Within GGA-PBEsol, tiemannite (mercury(II) selenide) is found to have a Voigt–Reuss–Hill shear modulus of 14.14 GPa, a VRH Young's modulus of 38.87 GPa, a second-order elastic constant C11 of 61.45 GPa, a second-order elastic constant C12 of 46.86 GPa, a second-order elastic constant C44 of 21.97 GPa and a ν (Hill average) of 0.375. In experiments on it, the shear modulus is 14.8 GPa (isotropic average of measured elastic constants), the C11 is 61 GPa (cubic), the C12 is 51.9 GPa, the C44 is 22.7 GPa (ultrasonic wave velocities) and the Poisson's ratio is 0.361 (isotropic average of measured elastic constants).
Ga3P2Sb in I-4m2 was studied in PET-OMAD-S (machine-learned potential), where its Voigt–Reuss–Hill shear modulus equals 35.78 GPa, its VRH Young's modulus equals 90.81 GPa, its second-order elastic constant C11 equals 118.8 GPa, its second-order elastic constant C12 equals 28.20 GPa, its second-order elastic constant C13 equals 49.01 GPa and its second-order elastic constant C33 equals 99.83 GPa.